First-principles data

- HfWO₄ [Cmmm, orthorhombic], (010) face, 3.5 Å slab: r2SCAN meta-GGA WF 4.78 eV
- SrB₆ (strontium hexaboride) [Pm3̄m, cubic], (311) face, 6.3 Å slab: PBEsol+D3 WF 3.69 eV; vs experiment: SrB6 (Pm-3m): work function 2.67 eV (thermionic emission)
- MgZnO₂ [Pmmn, orthorhombic], (100) face, 4.6 Å slab: revTPSS WF 4.54 eV
- Ga₂TeSe, neutral Ga-site vacancy (VGa) (next to 1 Ga and 3 Se) in a sheet, supercell size: 36 atoms: GGA-PBEsol (remark: doubtful) WF 5.03 eV
- Zr₃Cd [Pm3̄m, cubic], (111) face, 7.6 Å slab: GGA-PBEsol WF 4.07 eV
- KNi2Se2 [I4/mmm], (100) surface, 5.8 Å film: GGA-PBEsol WF 3.77 eV
- B2 IrAl [Pm-3m], (110) surface, 12.7 Å film: r2SCAN meta-GGA WF 5.06 eV
- Ni2TlS2 [I4/mmm], (101) surface, 7.1 Å film: DFT-LDA WF 4.94 eV
- Ta₄NbC₅, thin (100)-oriented layer, slab thickness ca. 9 Å, Miller indices {211} in the underlying cubic lattice, Ti substitution at the outermost Ta positions: GGA-PBEsol WF 3.71 eV
- SnBiSbTe4, neutral Sn-on-Bi antisite in a sheet, 28-atom cell: GGA-PBE (remark: doubtful) WF 5.03 eV
- Fe (iron) [Fm3̄m, cubic], (111) face, 5.9 Å slab: GGA-PBE (remark: doubtful) WF 4.26 eV; vs experiment: Fe (Im-3m): work function 4.81 eV ((111) face)
- ZrGeSi [C2/c, monoclinic], (001) face, 4.5 Å slab: GGA-PBEsol WF 3.68 eV
- Nb₆AsP₅ [Imm2, orthorhombic], (010) face, 5.0 Å slab: r2SCAN meta-GGA WF 4.52 eV
- PtPdGeSi [Pmc2₁, orthorhombic], (010) face, 12.2 Å slab: GGA-PBEsol WF 4.37 eV
- TiMoN [I4₁md, tetragonal], (110) face, 7.4 Å slab: GGA-PBE WF 3.48 eV
- FeB-type hafnium monosilicide [Pnma, orthorhombic], (010) face, 7.6 Å slab: GGA-PBE WF 3.60 eV